InGaSbCl (P3m1), at 2 GPa; rev-vdW-DF2; volume: 24.9 Å³ per atom
ZrS (P63/mmc, No. 194); LAK; volume: 18.3 Å³ per atom [lab value: ZrS (P4/nmm): volume 19.88 Å³/atom (diffraction)]
t-ZrO2, at 6 GPa; DFT (PBEsol); volume: 10.8 Å³ per atom [lab value: ZrO2 (P42/nmc) at ambient pressure: volume 11.16 Å³/atom (diffraction)]
Ta3NbCN3 (Cm, No. 8), at 3 GPa; r2SCAN meta-GGA; volume: 13.1 Å³ per atom
Zr2NbO6 (P-3m1, No. 164), +1% biaxial strain in the (0001) plane; DFT (PBE); volume: 10.9 Å³ per atom
Ga3Al2N2As3 (R3m, No. 160), -0.75% uniaxial strain along [0001]; MACE-MPA-0 (machine-learned potential); volume: 18.2 Å³ per atom
ordered W0.5Mo0.5SeTe (Imm2, No. 44), +2% uniaxial strain along [001]; PBE+D3(BJ); volume: 22.4 Å³ per atom
CuGaSeTe (I212121); DFT-LDA; volume: 23.4 Å³ per atom
In2AlSb3 (P3m1, No. 156); PBE+D3(BJ); volume: 33.1 Å³ per atom
L12 VPd3; DFT (PBEsol); volume: 14.1 Å³ per atom [lab value: VPd3 (I4/mmm): volume 14.34 Å³/atom (diffraction)]
FeB-type TiSi (Pnma); PET-MAD-S 1.6 (machine-learned potential); volume: 14.8 Å³ per atom
InGa2P3 (I-4m2, No. 119); GFN1-xTB (tight binding); volume: 23.4 Å³ per atom
GaAl3N4 (R-3m), -1.5% biaxial strain in the (11-20) plane; DFT (PBE); volume: 8.5 Å³ per atom
HfZrO4 (P4/mmm); DFT (PBEsol); volume: 10.7 Å³ per atom
K5AuSb2 (R-3m, No. 166); DFT (PBE); volume: 38.0 Å³ per atom
ordered In0.5Ga0.5Se0.5S0.5 (P3m1, No. 156), at 2 GPa; PBE+D3(BJ); volume: 24.0 Å³ per atom
rutile GeO2 (P42/mnm), +3% biaxial strain in the (001) plane; PET-OMAD-S (machine-learned potential); volume: 9.8 Å³ per atom [lab value: unstrained GeO2 (P42/mnm): volume 9.26 Å³/atom (diffraction)]
In2GaAs2Sb (P3m1); DFT (PBEsol); volume: 28.4 Å³ per atom
normal spinel NiAl2O4, +1.5% uniaxial strain along [110]; PET-OMat-S (machine-learned potential); volume: 9.8 Å³ per atom
CrNbO4 (Cmmm, No. 65); DFT (PBE); volume: 11.0 Å³ per atom
InGa5PAs5 (Cm), +1.5% biaxial strain in the (010) plane; DFT (PBE); volume: 24.7 Å³ per atom
Ti2TaCo3 (P4/mmm, No. 123); DFT-LDA; volume: 12.5 Å³ per atom
B2 ZrRu (Pm-3m, No. 221), at 10 GPa; RPBE; volume: 16.9 Å³ per atom [lab value: ZrRu (Pm-3m) at ambient pressure: volume 17.21 Å³/atom (diffraction)]
Ti2WN3 (I4/mmm, No. 139); DFT (PBEsol); volume: 9.5 Å³ per atom